Compound; Space group; Case; expt.; Theory; Remark; Result
BaCaTi2O6; Amm2; -; -; r2SCAN; -; formation enthalpy -3.40 eV/atom
Co₃Al₃Si₄; Im-3m; (110) surface plane, spin-unpolarized; -; r2SCAN; -; electron work function 4.43 eV
Mg₃Hg₁₂WSe₁₆; I-43m; -; -; r2SCAN+rVV10; -; "crystallographic density Dx 7.14 g cm⁻³; energy above the convex hull of competing phases 144 meV atom⁻¹; atomization energy per atom 2.43 eV/atom; electronic density of states at the Fermi level N(EF) 0.23 per eV per atom"
La₂₄MnTi₇O₄₈; Cm; -; -; HSE06; -; "crystallographic density Dx 5.82 g cm⁻³; energy above the convex hull of competing phases 66 meV atom⁻¹"
Zr₂Co₃Ge₄; Cmce; (101) surface plane, spin-unpolarized; -; r2SCAN; -; γ_surf 1.49 J m-2
AgIn12V3O28; P1; -; -; HSE06; -; calculated band gap 2.01 eV
Sm₈RhPd₇Sb₁₆; I-4m2; -; -; r2SCAN; -; "rigidity modulus 32 GPa; Young's modulus E 83 GPa"
Pd2B; Pnnm; dilute Mo solute; -; r2SCAN; -; "heat of solution of molybdenum on the palladium sublattice 1.16 eV; ΔH_sol(Mo on Pd site) at saturation 2.02 eV; relaxation volume of Mo on the Pd site 1.3 Å3; binding energy between a vacancy and substitutional molybdenum on the palladium site 0.01 eV"
Bi2Sn3Te6; R-3m; neutral Te vacancy; -; r2SCAN+rVV10; -; net moment change per monovacancy (ΔM_vac) 0.00 Bohr magnetons
γ-GaSe; R3m; -; GaSe (hexagonal, P63/mmc): density = 5.03 g/cm³; r2SCAN+rVV10; -; "crystallographic density Dx 5.04 g cm⁻³; energy above the convex hull of competing phases -90 meV atom⁻¹; atomization energy per atom 3.54 eV/atom"
AlB2-type TiB₂; P6/mmm; (10-11) surface plane; -; the study of adsorption in BEEF-vdW (on RPBE's structures); -; BEEF-vdW ensemble uncertainty in the H adsorption energy 0.07 eV
Sr2RhHfO6; P21/c; -; -; r2SCAN; -; "maximum local magnetic moment 0.50 Bohr magnetons; magnetization 0.09 T; magnitude of the spin polarization at the Fermi level 100 %; energetic preference for ferromagnetism over the lowest-lying alternative ordering 23 meV per magnetic atom"
MoMn2B4; Immm; (001) surface; -; r2SCAN; on (001), next to Mn; r²SCAN co-adsorption energy of adjacent H₂ fragments 0.19 eV
langasite-type Ca₃Al₃TaSi₂O₁₄; -; -; -; a hybrid's calculation of manganese's light (HSE06 ΔSCF on r2SCAN+U's structure, scaled to measurement); -; luminescence energy of divalent manganese 2.048 eV
Nb18VGa11; C2; -; -; r2SCAN; -; total magnetic moment per atom 0.00 μB per atom
Al31BN32; P-43m; -; -; r2SCAN; -; atomic volume 10.3 Å³/atom
CsCl-type MgO; -; -; MgO (Fm-3m): band gap = 7.6 eV; HSE06; -; calculated Eg^dir 5.43 eV
Y₃CuO₆; P-1; temperature: 300; -; PET-OMAD, anharmonic (SCPH), static frequency at 300 K, on a structure that the potential relaxed and DFT didn't; -; static frequency of the lowest Γ-point optical phonon at 300 K from SCPH with a machine-learned potential 103 cm^-1
ordered SnTe₀.₂₅S₀.₇₅; Pm; -; -; HSE06; -; "calculated Eg^dir 1.11 eV; calculated band gap including spin-orbit coupling 0.70 eV"
CdIn₂Se₄; P-42m; -; band gap = 1.55 eV (photocurrent spectral response in a photoelectrochemical cell); HSE06; -; calculated band gap 1.82 eV
Ca₂NbO₄; Pbam; (101) surface plane; -; r2SCAN; -; E_vac − E_VBM 2.19 eV
NaPrMo₂O₈; I-4; -; -; r2SCAN; 4f moments left out; total magnetic moment per atom 0.00 μB per atom
NaAgSb₂; Cmcm; -; -; r2SCAN+rVV10; -; "crystallographic density Dx 5.76 g cm⁻³; energy above the convex hull of competing phases 116 meV atom⁻¹; atomization energy per atom 2.57 eV/atom; electronic density of states at the Fermi level N(EF) 0.27 per eV per atom"
wakefieldite (YVO₄); -; (100) surface plane; -; HSE06, as a correction to r2SCAN; -; "electron affinity (EA) from the HSE06 hybrid functional 4.11 eV; ionization energy I from DFT-HSE06 8.70 eV"